Calculated properties

Ga3AlSe4 (P63mc), neutral Al vacancy, 48-atom cell by LDA => calculated maximum gap around the Fermi energy 0.650 eV, calculated E_gap (HOMO-LUMO) 0.000 eV
wolframite-type scandium niobate (P2/c, monoclinic), S on the O site (S_O) (next to 1 Nb and 2 Sc), 1 of 16 replaced by r²SCAN => calculated maximum gap around the Fermi energy 2.946 eV, calculated E_gap (HOMO-LUMO) 2.946 eV; vs measured: undoped ScNbO4 (monoclinic wolframite-type, P2/c): band gap 4.8 eV (powder, UV-vis diffuse reflectance)
BaPtS6 (P-1, triclinic), neutral S vacancy (V_S) (next to 1 S), cell size N_atoms = 24 by r²SCAN => calculated maximum gap around the Fermi energy 1.495 eV, calculated E_gap (HOMO-LUMO) 1.495 eV
SiO2 (P6322), Au substituting for Si, 1 in 12 by r²SCAN => calculated maximum gap around the Fermi energy 3.619 eV, calculated E_gap (HOMO-LUMO) 0.724 eV; vs measured: undoped SiO2 (amorphous): band gap 8.9 eV (approximate)
Ga2Al3N5 (Imm2), Ge substituting for Ga, 1 in 10 by HSE06 => calculated maximum gap around the Fermi energy 4.231 eV, calculated E_gap (HOMO-LUMO) 0.000 eV; vs measured: Al0.6Ga0.4N (alloy, wurtzite, P63mc): band gap 4.72 eV (film, 295 K, optical transmission)
VSe2H, two-dimensional (2D) nanosheet by TASK => calculated maximum gap around the Fermi energy 1.831 eV, calculated E_gap (HOMO-LUMO) 1.831 eV
HfTiSi2O8 (Pm) by B3LYP => calculated maximum gap around the Fermi energy 3.774 eV, calculated E_gap (HOMO-LUMO) 3.774 eV
Bi2OS2, two-dimensional (2D) nanosheet by HISS => calculated maximum gap around the Fermi energy 3.084 eV, calculated E_gap (HOMO-LUMO) 3.084 eV
Sr2CoWO6 (P21/c) by r²SCAN => calculated maximum gap around the Fermi energy 0.598 eV, calculated E_gap (HOMO-LUMO) 0.598 eV
Sb2OSSe (C2/m, monoclinic), neutral S vacancy (V_S), cell size N_atoms = 30 by rVV10 => calculated maximum gap around the Fermi energy 0.668 eV, calculated E_gap (HOMO-LUMO) 0.668 eV
In4Al3PAs6 (R3m, rhombohedral) by r²SCAN => calculated maximum gap around the Fermi energy 0.916 eV, calculated E_gap (HOMO-LUMO) 0.916 eV
TlHSnF6 (P1, triclinic), In on the Sn site (In_Sn), 1 of 4 replaced by HSE06 => calculated maximum gap around the Fermi energy 3.070 eV, calculated E_gap (HOMO-LUMO) 1.434 eV, net spin magnetic moment per cell 1 Bohr magnetons, largest atomic spin magnetic moment 0.511 Bohr magnetons